Calculated properties

Crystal & Space group & Case & measured & Functional & Remark & Result \\
\hline
magnesium hafnium boride (MgHfB4) & Pmmm & neutral Mg on the Hf site, periodic cell with 24 atoms & - & DFT (PBEsol) & - & D(E) averaged from about 0.4 eV below to about 0.4 eV above E_F 0.194 states/eV per atom \\
Pd6ZnHg & P-6m2 & neutral Zn-on-Pd antisite (site 2 of 2), 24-atom cell & - & DFT (PBE) & doubtful & D(E) averaged from about 0.4 eV below to about 0.4 eV above E_F 0.698 states/eV per atom \\
Ru-Ir-Ag compound Ru2IrAg & Pmmm & Ru-site Pd, doped with 25% palladium & - & DFT (PBE) & - & D(E) averaged from about 0.4 eV below to about 0.4 eV above E_F 1.141 states/eV per atom \\
Si4C3Ge & Pm & B substituting for C (site 3 of 3), 16.7% B & - & DFT-LDA & - & D(E) averaged from about 0.4 eV below to about 0.4 eV above E_F 0.077 states/eV per atom \\
titanium niobium tantalum carbide (Ti2NbTa2C5) & R3m & C-site N (next to 3 Nb and 3 Ta), doped with 6.67% nitrogen & - & r2SCAN meta-GGA & doubtful: the average over energy may be far from the value at the Fermi level itself, and can even change the other way & D(E) averaged from about 0.4 eV below to about 0.4 eV above E_F 0.269 states/eV per atom \\
Ga2AsSb & P3m1 & As-site S, doped with 11.1% sulfur & - & DFT-LDA & - & D(E) averaged from about 0.4 eV below to about 0.4 eV above E_F 0.140 states/eV per atom \\
Ni3Al4 & C2/m & Pd substituting for Ni (next to 10 Al and 2 Ni), 8.33% Pd & - & DFT (PBE) & - & D(E) averaged from about 0.4 eV below to about 0.4 eV above E_F 0.262 states/eV per atom \\
PtPd2NiSiGe3 & Pm & - & - & DFT (PBE) & - & D(E) averaged from about 0.4 eV below to about 0.4 eV above E_F 0.282 states/eV per atom \\
iron nitride (Fe3N) & P6322 & - & ordered moment 2 μB (powder, for Fe, SQUID magnetometry) & r2SCAN meta-GGA & - & D(E) averaged from about 0.4 eV below to about 0.4 eV above E_F 0.683 states/eV per atom; DOS spin polarization near E_F -30.61 %; largest single-site spin moment (m_max) 2.515 Bohr magnetons \\
Cr2Te3 & R-3 & - & - & DFT-LDA & doubtful & D(E) averaged from about 0.4 eV below to about 0.4 eV above E_F 0.569 states/eV per atom \\
Mg-In-Sn compound Mg2InSn & Cmmm & Mg-site Pb, doped with 12.5% lead & - & DFT (PBE) & doubtful: the k-mesh, or the interpolation on it, may be too coarse & D(E) averaged from about 0.4 eV below to about 0.4 eV above E_F 0.425 states/eV per atom \\
zirconium nitride (ZrN) & P63/mmc & Zr-site Hf, doped with 5.56% hafnium & - & DFT (PBE) & - & D(E) averaged from about 0.4 eV below to about 0.4 eV above E_F 0.263 states/eV per atom \\
Cd3SeTe2 & C2 & neutral vacancy on the Se sublattice, periodic cell with 24 atoms & - & DFT (PBEsol) & doubtful: the average over energy may be far from the value at the Fermi level itself, and can even change the other way & D(E) averaged from about 0.4 eV below to about 0.4 eV above E_F 0.017 states/eV per atom \\
tin germanide (SnGe) & Fmmm & ε_biaxial = +3%, strain plane (001) & - & rev-vdW-DF2 & - & D(E) averaged from about 0.4 eV below to about 0.4 eV above E_F 0.480 states/eV per atom \\
Ag-W compound Ag3W & Fm-3m & - & - & revPBE & doubtful & D(E) averaged from about 0.4 eV below to about 0.4 eV above E_F 0.898 states/eV per atom \\
copper nickel sulfide (CuNiS2) & P3m1 & - & - & r2SCAN meta-GGA & - & D(E) averaged from about 0.4 eV below to about 0.4 eV above E_F 0.501 states/eV per atom \\
lead zirconium ruthenium oxide (Pb2ZrRuO6) & I4/m & - & - & revTPSS & - & D(E) averaged from about 0.4 eV below to about 0.4 eV above E_F 0.278 states/eV per atom; DOS spin polarization near E_F -71.29 %; largest single-site spin moment (m_max) 1.389 Bohr magnetons \\
potassium rhodium fluoride (K2RhF6) & P-3m1 & neutral interstitial H, periodic cell with 27 atoms & - & vdW-DF-C09 & - & D(E) averaged from about 0.4 eV below to about 0.4 eV above E_F 0.570 states/eV per atom; DOS spin polarization near E_F -38.59 %; net spin magnetisation per cell 2 Bohr magnetons; largest single-site spin moment (m_max) 0.547 Bohr magnetons \\
lithium calcium cadmium germanide (Li4CaCdGe2) & R-3m & - & - & DFT (PBE) & - & D(E) averaged from about 0.4 eV below to about 0.4 eV above E_F 0.257 states/eV per atom \\
WTi3O8 & Cmmm & - & - & PBEsol+U & doubtful & D(E) averaged from about 0.4 eV below to about 0.4 eV above E_F 0.300 states/eV per atom; DOS spin polarization near E_F 41.03 % \\
alpha′-Ag3In & Pm-3m & - & - & DFT (PBEsol) & doubtful & D(E) averaged from about 0.4 eV below to about 0.4 eV above E_F 0.314 states/eV per atom \\
Ti2CN & R-3m & S substituting for N, 1 in 7 & - & DFT (PBE) & - & D(E) averaged from about 0.4 eV below to about 0.4 eV above E_F 0.333 states/eV per atom \\
CSi3 & Pm & neutral interstitial O, periodic cell with 24 atoms & - & RPBE & - & D(E) averaged from about 0.4 eV below to about 0.4 eV above E_F 0.162 states/eV per atom \\
Hf6AlSiC4 & P-6m2 & - & - & DFT (PBE) & - & D(E) averaged from about 0.4 eV below to about 0.4 eV above E_F 0.257 states/eV per atom \\
hcp Al & P63/mmc & (10-10) surface, 19.7 Å thick film & - & DFT (PBEsol) & - & D(E) averaged from about 0.4 eV below to about 0.4 eV above E_F 0.421 states/eV per atom \\
Ta3CN2 & R32 & Ta-site Bi, 1/12 substitution & - & DFT-LDA & - & D(E) averaged from about 0.4 eV below to about 0.4 eV above E_F 0.309 states/eV per atom \\
scandium nickel silicide (ScNi2Si2) & I4/mmm & - & - & DFT-LDA & - & D(E) averaged from about 0.4 eV below to about 0.4 eV above E_F 0.641 states/eV per atom \\
Pt8Ge3Si5 & Pm & neutral vacancy on the Ge sublattice (next to 2 Ge and 6 Pt), periodic cell with 32 atoms & - & DFT (PBEsol) & - & D(E) averaged from about 0.4 eV below to about 0.4 eV above E_F 0.256 states/eV per atom \\
barium indium silicide (BaIn4Si3) & P4/mmm & - & - & revPBE & - & D(E) averaged from about 0.4 eV below to about 0.4 eV above E_F 0.482 states/eV per atom \\
Fe-Co-Pd-Ni compound Fe2Co3PdNi2 & Pmmm & - & - & DFT (PBEsol) & - & D(E) averaged from about 0.4 eV below to about 0.4 eV above E_F 0.869 states/eV per atom; DOS spin polarization near E_F -43.18 %; largest single-site spin moment (m_max) 2.711 Bohr magnetons \\
YB6 & Pm-3m & Zr substituting for Y, 1 in 4 & - & DFT (PBEsol) & - & D(E) averaged from about 0.4 eV below to about 0.4 eV above E_F 0.130 states/eV per atom \\
C15 NaAu2 & - & Au-site Pt, doped with 25% platinum & - & DFT (PBE) & - & D(E) averaged from about 0.4 eV below to about 0.4 eV above E_F 0.289 states/eV per atom \\